monoclinic HfO8RuTi2 in C2/m, #12 by WC → electronic density of states near the Fermi level (within about 0.4 eV) 0.294 states/eV per atom, degree of spin polarisation around E_F -61.05 %, maximum spin magnetic moment on a single atom 1.302 Bohr magnetons
InNTi2 MAX phase, ε_[0001] = +1.5%, uniaxial by PET-OMAD-S (machine-learned potential) → E_strain 1.566 meV/atom, tension-positive uniaxial stress 2.579 GPa
ordered InGa0.5Al0.5Se3, two-dimensional (2D) nanosheet, in-plane ε_xx = ε_yy = +3% by GGA-PBEsol → hole effective mass (harmonic mean over directions) 0.522 m_e, E_strain 7.811 meV/atom, avg. in-plane σ_2D (tension > 0) 0.972 N/m
Ca2Cl6Zn, two-dimensional (2D) nanosheet by GGA-PBEsol → computed energy band gap 4.17 eV
monoclinic CGeSi2 in Cm, #8 by PET-OMAD-S (machine-learned potential) → cell volume per atom 14.8 Å^3/atom
NbP in I41md, -1.6% biaxial strain in the (100) plane by GGA-PBE → E_strain 7.736 meV/atom, mean in-plane stress σ_∥ (positive = tensile) -4.778 GPa
cubic AuSn2 in Fm-3m, #225, using the PtSn2 cell parameters by GGA-PBEsol → average nearest-neighbor distance 2.796 Å, avg. NN distance at the Au site (8 neighbors) 2.796 Å
cubic Cd2O7Sb2 in Fd-3m, #227 by GGA-PBEsol → polycrystalline shear modulus in the Voigt-Reuss-Hill approximation 85.69 GPa, E_Hill 220.0 GPa, elastic stiffness constant C11 277.9 GPa, elastic stiffness constant C12 115.3 GPa, elastic stiffness constant C44 88.76 GPa
rutile VO2 in P42/mnm, -0.8% biaxial strain in the (100) plane by GGA-PBEsol → cell volume per atom 9.6 Å^3/atom [measured: unstrained VO2 (P42/mnm): volume 9.77 Å³/atom (diffraction)]
CdCl2, two-dimensional (2D) nanosheet by GGA-PBEsol → lowest ω_opt(Γ) (< 0 if imaginary) 124.9 cm⁻¹
rhombohedral ordered TaS0.5Se1.5 in R3m, #160, under biaxial strain of +3% in the (0001) plane, other dimensions fixed by PBE+D3(BJ) → average nearest-neighbor distance 2.551 Å, d_min(S–first shell) 2.470 Å, maximum first-shell S–neighbour separation r_max 2.474 Å
triclinic Li2O7W2 in P-1, #2, under biaxial strain of +2% in the (001) plane, other dimensions fixed by PET-OMat-S (machine-learned potential) → E_strain 4.855 meV/atom, mean in-plane stress σ_∥ (positive = tensile) 2.825 GPa